rock-salt InP (Fm-3m) by PBEsol => mean atomic volume 20.3 Å³ per atom [experiment: InP (F-43m): volume 25.41 Å³/atom (diffraction)]
tetragonal AlLiO4Zn2 (I-42m) by PET-MAD-S 1.6 (machine-learned potential) => modulus of rigidity (Hill average) 49.96 GPa, modulus of elasticity (Hill average) 132.1 GPa, elastic stiffness c11 155.0 GPa, elastic stiffness c12 97.88 GPa, elastic stiffness c13 111.2 GPa, elastic stiffness c33 163.9 GPa
tetragonal europium dicarbide (EuC2) (I4/mmm), +3% (001) biaxial strain by PET-OMat-S (machine-learned potential) => mean atomic volume 17.6 Å³ per atom [experiment: unstrained EuC2 (C2/c): volume 18.70 Å³/atom (298 K, diffraction)]
orthorhombic AlGa3P2Sb2 (Pmm2) by r2SCAN (remark: without LO-TO splitting) => highest Γ-point phonon frequency 394 cm^-1
monoclinic Cd2Se3Zn (Cc) by SevenNet-0 (machine-learned potential) => enthalpy of formation -0.66 eV/atom
tetragonal CoGaNi2 (P4/mmm), uniaxially strained by -3% along [001] by PBEsol+SOC => magnetic moment per atom 0.48 μB/atom
InAl2P3 (P3m1) by PET-OMAD-S (machine-learned potential) => mean atomic volume 22.0 Å³ per atom
GeMo3C3Sn (Amm2) by PBEsol => average DOS within approximately ±0.2 eV of the Fermi level 0.387 states/eV per atom